First-principles data

According to SevenNet-0 (machine-learned potential), AuKO2 (Cmcm) has a volume of 20.7 Å³/atom. When AuKO2 (Pmmm) is measured, the volume is 15.75 Å³/atom (diffraction). According to PET-MAD-S 1.6 (machine-learned potential), Nb5Sc (Cmmm) has a formation energy of 0.07 eV/atom.